First-principles data

| crystal | system | functional | remark | highest optical phonon frequency at Γ [cm-1] | measured |
|---|---|---|---|---|---|
| stannite SnZnCu₂S₄ | +0.75% uniaxial strain along [100] | DFT-r2SCAN | without LO-TO splitting | 348 | unstrained SnZnCu2S4 (I-4): highest zone-centre phonon = 352 cm⁻¹ (single crystal, polarised Raman scattering) |